L12 Ni3Mn in #221 by DFT-LDA -> magnetic moment 1.10 μB per atom [lab value: saturation moment per atom = 1.1 μB (Cu3Au(L1_2) type, ordered, extrapolated to 0 K, highest reported value)]
SnReS3Se in #156, at 1.5 GPa by rVV10 -> magnetic moment 0.14 μB per atom
Sr2MnCoO6 in P4/mmm by DFT-LDA -> magnetic moment 0.49 μB per atom
B2 TiCu in Pm-3m by DFT (PBEsol) -> magnetic moment 0.43 μB per atom
Ba2BiIrO6 in #225 by DFT (PBE) -> magnetic moment 0.20 μB per atom
CsCl-type MgEr by r2SCAN meta-GGA -> magnetic moment 1.47 μB per atom
ScCo4Si in #187, +1.2% isotropic strain within the (0001) plane by DFT (PBE) -> magnetic moment 0.69 μB per atom
Sr2RuTaO6 in #123, +0.8% isotropic strain within the (001) plane by r2SCAN meta-GGA -> magnetic moment 0.11 μB per atom
Mn3Ni2AgP3 in #38, +0.8% isotropic strain within the (001) plane by DFT-LDA -> magnetic moment 0.69 μB per atom
Li2FeO3 in #36, +1% isotropic strain within the (100) plane by DFT (PBEsol) -> magnetic moment 0.00 μB per atom
K3V3O8 in #164 by r2SCAN meta-GGA -> magnetic moment 0.00 μB per atom
Co3NiSiPb in #156, under uniaxial strain of -1% in the [0001] direction by r²SCAN+rVV10 -> magnetic moment 0.61 μB per atom
fcc Ni, (111)-layered antiferromagnetic order by DFT (PBEsol) -> magnetic moment 0.00 μB per atom [lab value: Ni (Fm-3m): saturation moment per atom = 0.606 μB (at absolute zero)]
LuCr4Mn3O12 in #204 by PBE+U -> magnetic moment 1.20 μB per atom
Co2OF2 in #139 by PBE+U -> magnetic moment 0.00 μB per atom
PtCrO2 in #12, under uniaxial strain of +1.5% in the [001] direction by DFT (PBE) -> magnetic moment 0.00 μB per atom
TiTa2CN2 in #187 by DFT-LDA -> magnetic moment 0.00 μB per atom
Li2MgCrF7 in #46 by PBE+U -> magnetic moment 0.27 μB per atom
MnVO3 in #148, at 6 GPa by DFT (PBE) -> magnetic moment 0.80 μB per atom
Fe2Co2PtNi in #38 by DFT (PBE) -> magnetic moment 1.68 μB per atom
MnZn3 in Pm-3m by LAK (remark: not the ground state) -> magnetic moment 0.86 μB per atom
AuVOSe in #25 by DFT (PBEsol) -> magnetic moment 0.17 μB per atom
Fe3CoPtNi in P4mm by DFT-LDA -> magnetic moment 1.76 μB per atom
L12 Fe3Pt by r²SCAN+rVV10 -> magnetic moment 2.34 μB per atom [lab value: Fe0.75Pt0.25 (alloy, Fm-3m): saturation moment per atom = 2.02 μB (experiment)]